Crystal; Symmetry; System; Method; Remark; Result; expt.
RbLaSiC₄N₈; No. 82; -; r²SCAN+rVV10; -; K0 24 GPa; -
(101̄0)-oriented Rh₂Mg₅ surface; No. 194; -; DFT-PBEsol; -; E_surf 1.14 J/m²; -
TlKO₂; No. 166; -; G0W0 from r²SCAN (with r²SCAN's spin-orbit coupling added); -; "calculated lowest direct energy gap at the G0W0 level including spin–orbit interaction 2.32 eV; calculated ΔEg (direct minus fundamental, SOC-corrected G0W0) 0.13 eV"; -
tetragonal TlInTe2; I4/mcm; -; DFT (r2SCAN); without LO-TO splitting; highest-frequency Γ mode without LO–TO splitting 186 cm⁻¹; -
K4Hf5O12; P-3m1; -; DFT (r2SCAN); -; "mass density 6.85 g/cm³; decomposition energy (negative if stable) -21 meV/atom; energy of cohesion 6.54 eV per atom"; -
HfGeO₄; No. 141; -; DFT (r2SCAN); -; formation enthalpy -2.81 eV per atom; -
Na2MnSnS4; C2; -; r²SCAN+rVV10; -; formation enthalpy -1.02 eV per atom; -
Li4Zn(PO4)2; P21/c; -; Boltzmann equation in r²SCAN+U; -; "wave-like tunneling fraction of the lattice thermal conductivity at 300 K from the Boltzmann transport equation with r2SCAN+U 8.00 %; mode-averaged phonon linewidth normalized by frequency at 300 K in r2SCAN with a Hubbard U correction 2.0 %"; -
Fe₆ErGe₆; No. 191; -; r²SCAN+DMFT at 600 K with a fixed double counting; -; "sensitivity of the electrical resistivity to a factor-of-ten decrease in the assumed scattering rate 17 %; paramagnetic DMFT electronic thermal conductivity at 600 K 11.4 W/(m K)"; -
ZrYN₂; No. 166; -; DFT (r2SCAN); -; "spin polarization of the current (negative for minority spin) 0.00 %; ħω_p (minimum over directions) 5.93 eV; ωp (maximum over directions) 6.35 eV; electron mean free path–resistivity product λρ_0 12.2 10⁻¹⁶ Ω m²; (ρλ)_min (best transport axis) 11.0 10⁻¹⁶ Ω m²; product of bulk resistivity and mean free path along the least favourable axis 12.9 10⁻¹⁶ Ω m²"; -
Mg5ZnN4; Pmmn; -; hybrid DFT (HSE06); -; "κL along a at 300 K (HSE06, BTE) 7.99 W/(m K); bb component of the lattice thermal conductivity tensor at 300 K (BTE with HSE06 force constants) 5.28 W/(m K); HSE06 lattice thermal conductivity κ_lat in the c direction at 300 K from the phonon Boltzmann equation 7.49 W/(m K); MFP below which phonons contribute 50% of κ_lat at 300 K (HSE06, BTE) 34.6 nm; directionally averaged lattice thermal conductivity κL of the isotopically pure crystal at 300 K from the HSE06 phonon BTE 7.05 W/(m K); HSE06-BTE ratio of four-phonon to total scattering for heat-conducting modes at T = 300 K 8.0 %"; -
alpha-Y₂Si₂O₇; -; -; DFT (r2SCAN); -; "shear modulus G 52 GPa; tensile modulus 134 GPa"; "Y2Si2O7 (C2/m): shear modulus = 65 GPa; Y2Si2O7 (beta (type C), C2/m): Young's modulus = 188 GPa (ceramic, 300 K, nanoindentation)"
InMg₂CuS₄; No. 121; -; phonons at Γ and the response to a field (r²SCAN+rVV10); -; "static permittivity entered in the AMSET transport calculation 7.9; effective polar optical phonon energy 43 meV"; -
Ga₂BaSiS₆; No. 1; temperature: 90; hybrid DFT (HSE06); -; "κL along the highest-κL direction (BTE, HSE06, 90 K) 2.76 W/(m K); directionally averaged lattice thermal conductivity κL of the isotopically pure crystal at 90 K from the HSE06 phonon BTE 2.50 W/(m K); HSE06-BTE ratio of four-phonon to total scattering for heat-conducting modes at T = 90 K 6.0 %; MFP below which phonons contribute 50% of κ_lat at 90 K (HSE06, BTE) 70.7 nm; κL along a at 90 K (HSE06, BTE) 2.37 W/(m K); bb component of the lattice thermal conductivity tensor at 90 K (BTE with HSE06 force constants) 2.64 W/(m K)"; -
Tl₂AgDy; No. 139; -; DFT (r2SCAN); -; "shear modulus G 27 GPa; tensile modulus 71 GPa"; -
PdK₂Te₂; No. 71; -; DFT (r2SCAN); -; "mass density 4.45 g/cm³; decomposition energy (negative if stable) -32 meV/atom; energy of cohesion 3.02 eV per atom"; -
chalcopyrite ZnSiAs₂; -; -; derived from AMSET without the carriers' screening of phonons (r²SCAN's bands fitted to HSE06's, with spin-orbit coupling), and from the phonons' Boltzmann equation (r²SCAN+rVV10); -; dimensionless figure of merit at 600 K, optimized over hole concentration, with the phonon thermal conductivity scaled from 300 K 0.181; -
Bi3SbTe6; R-3m; -; HSE06+D3; -; total magnetic moment per atom 0.00 μ_B/atom; -
LuPtAl; Pnma; -; DFT (r2SCAN); -; "shear modulus G 44 GPa; tensile modulus 118 GPa"; -
NbVO4; C2/m; -; Boltzmann equation in r²SCAN+U; -; "wave-like tunneling fraction of the lattice thermal conductivity at 300 K from the Boltzmann transport equation with r2SCAN+U 4.96 %; mean fractional linewidth ⟨Γ/ω⟩ at T = 300 K from the r2SCAN+U phonon Boltzmann equation 1.96 %"; -
Ni4SnAs3; Imm2; -; r²SCAN+rVV10; -; total magnetic moment per atom 0.00 μ_B/atom; -
Ag₂SiS₃; No. 14; -; hybrid DFT (HSE06); -; volume per atom 22.1 A^3/atom; -
Ta₃MnS₆; No. 182; -; r²SCAN+rVV10; -; volume per atom 18.0 A^3/atom; -
SnLaBa; No. 139; -; DFT (r2SCAN); -; 300 K resistivity of 8-nm-wide square nanowires calculated with the r²SCAN functional 147.9 μΩ·cm; -